DFT results

alpha-BiB3O6 (C2) / r²SCAN (remark: without LO-TO splitting) / highest phonon wavenumber at q = 0 (without LO–TO splitting) 1476 cm-1; vs observed: highest zone-centre phonon = 1484 cm⁻¹ (single crystal, 300 K, polarized infrared reflectivity)
GaPd2 (#62) / r2SCAN+rVV10 / mean atomic volume 14.4 Å³ per atom; vs observed: volume = 14.54 Å³/atom (diffraction)
P8S3 (#146) / an independent-particle absorption spectrum (r2SCAN+rVV10, shifted to HSE06's gap) / Δn(589 nm) 0.034 / refractive index n (λ = 589 nm) 2.66 / calculated absorption onset relative to the band gap 0.02 eV
TlTe (R-3m) / r2SCAN+rVV10 / magnetic moment 0.00 μ_B/atom
rhombohedral LaOF (R-3m), window: 120 400 / GGA-PBEsol / position of the strongest Raman peak between 120 and 400 cm⁻¹ 374 cm-1 / Raman efficiency of the most intense line between 120 and 400 cm⁻¹ 267.9 10⁻⁹ per cm and steradian / differential Raman cross-section per unit volume summed over all non-LO lines between 120 and 400 cm⁻¹ 436.7 10⁻⁹ per cm and steradian / fraction of the full spectrum's integrated Raman intensity due to the strongest line from 120 to 400 cm⁻¹ 52 % / frequency of the highest optical mode at q = 0 neglecting LO–TO splitting 453 cm-1
Sc2YLuO6 (#31) / r²SCAN / magnetic moment 0.00 μ_B/atom
Ga2PbS4 (#79) / DD-r2SCANH with spin-orbit coupling / offset of the lowest direct gap above the band gap computed with DD-r²SCANH 0.16 eV
cubic TaKO3 / DD-r2SCANH with spin-orbit coupling / calculated band gap 4.13 eV; vs observed: band gap = 3.5 eV (n-type)
BaCdS2 (Pnma) / r²SCAN / E_f -1.62 eV per atom
CsHgCO3F (#174) / r²SCAN / volumetric mass density 5.69 g/cm³ / energy above the lowest-energy combination of other phases -50 meV per atom / cohesive energy per atom 4.20 eV per atom
3C-SiC / HSE / E_f -0.28 eV per atom; vs observed: formation enthalpy = -65.3 kJ/mol (β, cubic, 298 K)
NaCu4Sb2 (R-3m) / r²SCAN / mean atomic volume 18.9 Å³ per atom
InCs3F6 (#14) / r²SCAN / calculated band gap 6.24 eV
BeTcSc2 (#225) / r2SCAN with the coupling to phonons / electronic specific heat coefficient γ calculated with r2SCAN 12.02 mJ/(mol K²)
TaO5P (#33) / r²SCAN / magnetic moment 0.00 μ_B/atom
GaLa3Br3 (#221) / PBEsol with the coupling to phonons / electronic specific heat coefficient γ 4.41 mJ/(mol K²)
Gd2S3-type Sc2O3 / r²SCAN / volumetric mass density 4.44 g/cm³ / energy above the lowest-energy combination of other phases 151 meV per atom / cohesive energy per atom 7.02 eV per atom; vs observed: Sc2O3 (Ia-3): density = 3.864 g/cm³ (powder, given as specific gravity), cohesive energy = 7.07 eV per atom (heats of formation)
Th2Y2Yb (#166) / r²SCAN / volumetric mass density 8.19 g/cm³ / energy above the lowest-energy combination of other phases 25 meV per atom / cohesive energy per atom 4.41 eV per atom / electronic DOS g(E_F) 1.16 per eV per atom
Hg2AgSbBr2 (#122) / r²SCAN / electron density-of-states effective mass 0.13 m_0 / minimum directional electron effective mass 0.13 m_0 / m*_e along the heaviest axis 0.14 m_0 / vertical energy gap from the conduction band edge to the next band up 2.23 eV / density of states effective mass of holes m_dh 1.18 m_0 / effective hole mass m_h* along the direction of smallest mass 1.07 m_0
1T-Nb2CS2 / r2SCAN+rVV10 / total solar absorptance of a smooth, flat surface 53 % / plasmonic quality factor −ε_1/ε_2 at 633 nm 0.00 / R(633 nm) 30 %
CsICl (#139), element: Cs / r2SCAN+rVV10, harmonic / lowest zone-center optical phonon frequency (dispersion-corrected r2SCAN, negative if imaginary) 21 cm-1 / frequency of the top phonon branch at Γ at the r2SCAN level, ignoring LO-TO splitting 193 cm-1 / ω_min at cell-doubling q-points (r2SCAN, negative if imaginary) 10 cm-1 / max. imag. phonon freq. (r2SCAN, listed as negative, 0 if none) 0 cm-1 / highest phonon frequency calculated with r2SCAN 203 cm-1 / ⟨ω_ph⟩ (r2SCAN) 83 cm-1
MoO3·H2O (#4) / r²SCAN / magnetic moment 0.00 μ_B/atom
InCsSBr2 (#62) / r2SCAN+rVV10 / E_f -1.36 eV per atom
TiHfCa2N4 (#25) / r2SCAN+rVV10 / mean atomic volume 14.4 Å³ per atom